Calculated properties

Formula  Symmetry  Case  Theory  Remark  Result  measured
LiAg2Bi  #225  -  SevenNet-l3i5 (machine-learned potential)  -  elastic stiffness constant C11 44.73 GPa; elastic stiffness constant C12 55.89 GPa; elastic stiffness constant C44 4.09 GPa  -
Ga5PSb4  #123  at 1.5 GPa  r2SCAN  -  lattice parameter a 3.588 angstrom; calculated density 6.800 g cm⁻³; average nearest-neighbor distance 2.930 angstrom; relative volume change -2.546 %  -
Si5GeN8  #9  -2.4% uniaxial strain along [100], other dimensions held  PBEsol  -  m_h* (harmonic average over directions) 1.436 m_0; elastic strain energy 7.633 meV/atom; uniaxial normal stress (compression negative) -9.257 GPa  -
InAlS3  P63/mmc  +1% uniaxial strain along [11-20]  PBEsol  -  lowest optical-branch frequency at the BZ center (negative for an imaginary mode) 10.58 1/cm  -
Ni  Fm-3m  -1.5% biaxial strain in the (001) plane  r2SCAN  -  density of states within about 0.2 eV of the Fermi energy 1.312 states/eV per atom; average v_F 3.356 10⁵ m/s; spin polarization ratio near the Fermi energy -77.74 %; maximum spin magnetic moment on a single atom 0.733 Bohr magnetons  unstrained Ni (Fm-3m): ordered moment 0.62 μB (for Ni, neutron scattering)
InAlGe  #194  -  r2SCAN+D3(BJ)  doubtful: it relaxed to a cell whose proportions differ from the given one's by over 8%  volume per atom 23 Å³/atom  -
Sc7GaN8  #12  -  r2SCAN  -  m_h* (harmonic average over directions) 0.419 m_0  -
ZnPbPSb  #24  -  r2SCAN+rVV10+SOC  doubtful: it includes the strain energy of another functional's geometry  enthalpy of formation 0.0 eV/atom  -
ScGa2B3N6  #8  -  PBEsol  -  static ε_r 14  -
In3GaTe2Se2  #156  -  r2SCAN+rVV10  -  lowest optical-branch frequency at the BZ center (negative for an imaginary mode) 17.15 1/cm  -
ScYO3  R3c  -  PW91  doubtful  conduction-band effective mass 2.18 m_0  -
rubidium hydrogen sulfate  #14  on the lattice of CsHSO4  PBEsol  -  average nearest-neighbor distance 1.561 angstrom; average of the 12 shortest interatomic distances from the Rb site 3.271 angstrom  -
CaZnPt2F12  #2  -  PBEsol  doubtful  m_h* (harmonic average over directions) 4.481 m_0  -
TaNbW2Mo2  #38  -1.6% biaxial strain in the (100) plane  PBE  -  density of states within about 0.2 eV of the Fermi energy 0.468 states/eV per atom  -
Ca3La3CdPb  #166  -  RPBE  -  density of states within about 0.2 eV of the Fermi energy 1.089 states/eV per atom  -
Co2Ag3Cu  P2/m  at 4.5 GPa  PBE  -  density of states within about 0.2 eV of the Fermi energy 0.879 states/eV per atom; spin polarization ratio near the Fermi energy -66.16 %; maximum spin magnetic moment on a single atom 1.707 Bohr magnetons  -
NiPtCd2Al8  #10  +0.75% biaxial strain in the (001) plane  PBEsol  -  lattice parameter a 7.361 angstrom; b-axis lattice constant 4.213 angstrom; length of lattice vector c 7.462 angstrom; calculated density 5.286 g cm⁻³; average nearest-neighbor distance 2.475 angstrom; shortest Pt–X distance (X in the first shell) 2.460 angstrom  -
aluminum niobate  #65  -  MACE-MPA-0 (machine-learned potential)  -  enthalpy of formation -2.9 eV/atom  -
Ti2SiGe  Pmma  -  PBEsol  -  volume per atom 17 Å³/atom  -
PbCdS2  #166  on the lattice of PbCdSe2  HSE06  -  computed lowest direct band-gap energy E_dir 1.659 eV  -
PtPdNi2Ge4  #6  -  PBEsol  -  shortest Ni–X distance (X in the first shell) 2.369 angstrom; longest Ni bond length in the first coordination shell 2.494 angstrom  -
Mg2ZnO3  I4/mmm  +1.5% shear strain between [001] and [110]  LDA  -  elastic strain energy 0.840 meV/atom; stress in shear 1.922 GPa  -
Ta2Nb2AsP3  #5  -  LDA  doubtful  density of states within about 0.2 eV of the Fermi energy 0.104 states/eV per atom  -
TaNbSb2  #44  -  PBE  -  volume per atom 21 Å³/atom  -
Zr3Ti4N7  #12  +1.6% uniaxial strain along [001]  r2SCAN+SOC  -  density of states within about 0.4 eV of the Fermi energy 0.399 states/eV per atom  -
YScAlN3  #107  -  revPBE  -  enthalpy of formation -1.5 eV/atom  -
TaWMoN3  #146  +0.75% biaxial strain in the (0001) plane  PBE  -  relative change in the (0001) interplanar spacing -0.440 %  -
nickel indium sulfide  #227  -0.75% uniaxial strain along [111]  PBEsol  -  density of states within about 0.4 eV of the Fermi energy 0.664 states/eV per atom; spin polarization ratio near the Fermi energy -25.12 %; maximum spin magnetic moment on a single atom 0.705 Bohr magnetons; elastic strain energy 0.295 meV/atom; uniaxial normal stress (compression negative) -0.653 GPa  -
Mo2S2SeTe  #156  -2.4% biaxial strain in the (0001) plane  PBE+D3(BJ)  -  lattice parameter a 3.180 angstrom; length of lattice vector c 12.73 angstrom; calculated density 6.887 g cm⁻³; average nearest-neighbor distance 2.484 angstrom; shortest Te–X distance (X in the first shell) 2.686 angstrom; longest Te bond length in the first coordination shell 2.686 angstrom  -
La2Ru6SiGe3  #187  -3.6% biaxial strain in the (0001) plane  r2SCAN  -  density of states within about 0.4 eV of the Fermi energy 0.864 states/eV per atom  -
Ta3As5  #47  at 8 GPa  r2SCAN  -  density of states within about 0.2 eV of the Fermi energy 0.495 states/eV per atom  -
CdSnO2  #99  -  PBEsol+D3  doubtful: it includes the strain energy of another functional's geometry  enthalpy of formation -1.1 eV/atom  -